Calculations on orthorhombic Au2Rh6Zr (Immm, no. 71) with PET-MAD-S 1.6 (machine-learned potential) yield a formation energy from the elements of -0.25 eV atom⁻¹.

Calculations on orthorhombic AgAuCd4Zr2 (Amm2, no. 38) (same cell size and shape as Zr2AgAuZn4) with SOGGA yield an average DOS within approximately ±0.2 eV of the Fermi level of 0.463 states/eV per atom.

With PET-OMAD-S (machine-learned potential), we obtain for cubic AlCu4 (P213, no. 198) (-2% biaxial strain parallel to (110)) a strain-induced change in total energy of 6.705 meV/atom and an average in-plane stress (tensile positive) of -4.524 GPa.

With DFT-PBEsol, we obtain for monoclinic AgPd (P21/m, no. 11) a vt (polycrystal) of 2.047 km/s and a θD from elastic constants of 275.0 K.

Calculations on tetragonal Be2CuScTe4 (I-42m, no. 121) with MS2 yield a CBM effective mass of 0.75 m_e.

With TM, we obtain for orthorhombic Au12SbSn3 (Fmm2, no. 42) (remark: doubtful: it includes the strain energy of another functional's geometry) a formation energy from the elements of -0.05 eV atom⁻¹.

Calculations on hexagonal GeNiTi (P-62m, no. 189) (-0.8% biaxial strain parallel to (10-10)) with DFT-r2SCAN yield an average DOS within approximately ±0.2 eV of the Fermi level of 0.579 states/eV per atom, a strain-induced change in total energy of 1.593 meV/atom and an average in-plane stress (tensile positive) of -2.286 GPa.

With optB86b-vdW, we obtain for rhombohedral Mo3Ru4Zn (R-3m, no. 166) an average DOS within approximately ±0.2 eV of the Fermi level of 1.095 states/eV per atom.

Calculations on Sb2Ga2S3Te3 (R3m) with r2SCAN+rVV10 yield an average DOS within approximately ±0.2 eV of the Fermi level of 0.063 states/eV per atom.

Experimentally, Al2GaN3 (alloy, P63mc) has a band gap of 4.87 eV (film, optical transmittance and reflectance). Calculations on orthorhombic Al2GaN3 (Imm2, no. 44) with DFT-HSE06 yield a computed energy gap of 4.53 eV.

Calculations on tetragonal N4NbTiV2 (P4/mmm, no. 123) (-1% biaxial strain parallel to (110)) with DFT-PBEsol yield an average DOS within approximately ±0.2 eV of the Fermi level of 0.685 states/eV per atom, a strain-induced change in total energy of 4.421 meV/atom and an average in-plane stress (tensile positive) of -7.932 GPa.

With DFT-PBEsol, we obtain for trigonal AgAu2NiPd2 (P3m1, no. 156) a net spin moment of 0.07 μB/atom.

With DFT-r2SCAN, we obtain for trigonal ordered Cd0.625Hg0.375S (P3m1, no. 156) (P3m1 chemical order, 25% hetero-pairs) a computed energy gap of 0.64 eV.

Calculations on Mn2Ir4GaAl (P4/mmm) with TASK yield a net spin moment of 1.06 μB/atom.

With DFT (LDA), we obtain for orthorhombic ordered Sn0.5Ge0.5O2 (Cmmm, no. 65) a CBM effective mass of 0.19 m_e.

With PBEsol+DMFT, we obtain for NbZn4 (R-3m) (on the lattice of NbAu4) a max. long-lived d moment (PM state) of 0.230 μ_B, a largest instantaneous d-shell magnetic moment of 1.797 μ_B and a mass enhancement factor of 1.118.